DFT results

SnTeH2 (R-3m) / rev-vdW-DF2 / mean atomic volume: 17.6 Å3/atom
In3GaAl2As6 (No. 25) / DFT-r2SCAN / mean atomic volume: 25.5 Å3/atom
ordered Mg2.5Cd0.5Pt2Au (No. 139), under 15 GPa pressure / DFT-r2SCAN / mean atomic volume: 14.9 Å3/atom
BaLa2SnO6 (No. 146) / PBEsol+D3 / mean atomic volume: 16.7 Å3/atom
Na2AgTlCl6 (No. 146) / GAM / mean atomic volume: 26.9 Å3/atom
RbCaIrH6 (No. 216) / DFT (LDA) / mean atomic volume: 12.0 Å3/atom
In3BP4 (P-4m2) / GFN1-xTB (tight binding) / mean atomic volume: 22.7 Å3/atom
Au3In (Pm-3m) / DFT-r2SCAN / mean atomic volume: 18.4 Å3/atom; vs expt.: Au3In (Pmmn): volume 17.98 Å³/atom (diffraction)
CaTi2Ir2 (I4/mmm) / r2SCAN-L / mean atomic volume: 19.5 Å3/atom
bixbyite In2O3 (No. 206) / DFT-r2SCAN / mean atomic volume: 13.1 Å3/atom; vs expt.: volume 12.94 Å³/atom (diffraction)
BaSbAs (No. 38), under 3 GPa pressure / rMS-RPBEl / mean atomic volume: 30.7 Å3/atom
beta-Be3N2, +2.4% biaxial strain parallel to (0001) / DFT-PBEsol / mean atomic volume: 7.0 Å3/atom; vs expt.: unstrained Be3N2 (Ia-3): volume 6.75 Å³/atom (diffraction)
GeC (No. 166), -0.5% biaxial strain parallel to (0001) / DFT-r2SCAN / mean atomic volume: 12.2 Å3/atom
ordered Ga0.8Al0.2N (No. 160) / DFT-PBEsol / mean atomic volume: 11.2 Å3/atom
ordered W0.5Mo0.5SiC2 (No. 156) / DFT-HSE06 / mean atomic volume: 11.4 Å3/atom
ScRuGa5 (No. 123) / PET-OMat-S (machine-learned potential) / mean atomic volume: 17.4 Å3/atom
Ta3Pt (No. 223) / EAM (force field) / mean atomic volume: 18.1 Å3/atom
zircon-type LuVO4 (I41/amd) / r2SCAN+rVV10 / mean atomic volume: 12.6 Å3/atom; vs expt.: volume 12.80 Å³/atom (298 K, diffraction)
HfTiPd4Al2 (P-6m2) / PET-OMat-S (machine-learned potential) / mean atomic volume: 16.6 Å3/atom
TaMo2 (No. 63) / DFT-r2SCAN / mean atomic volume: 16.3 Å3/atom
CaMnBr4Cl2 (C2) / r2SCAN+rVV10 / mean atomic volume: 28.2 Å3/atom
Mg2TiGeSe6 (No. 146) / rMS-RPBEl / mean atomic volume: 23.1 Å3/atom
NbRuSi (I4mm) / optB88-vdW / mean atomic volume: 14.8 Å3/atom
TiGaSi (No. 63), under 9 GPa pressure / DFT (LDA) / mean atomic volume: 13.5 Å3/atom
AgGaSi5 (P4/mmm) / HISS+SOC / mean atomic volume: 16.7 Å3/atom
Ga5N3PAs (No. 44) / PET-OMAD-S (machine-learned potential) / mean atomic volume: 14.8 Å3/atom
CsAlS2 (No. 15), uniaxial strain ε = +2.4% along [010] / DFT-PBEsol / mean atomic volume: 30.4 Å3/atom
LaNi4Cu (F-43m) / DFT (LDA) / mean atomic volume: 13.3 Å3/atom
Ag2CuSbSe4 (I-42m) / DFT-PBEsol / mean atomic volume: 25.0 Å3/atom
RbLaTl2I6 (R3) / MS1 / mean atomic volume: 52.3 Å3/atom
Sc6PdAuIn4 (No. 139) / DFT-r2SCAN / mean atomic volume: 21.2 Å3/atom
Y3GaO6 (No. 36) / DFT-HSE06 / mean atomic volume: 13.2 Å3/atom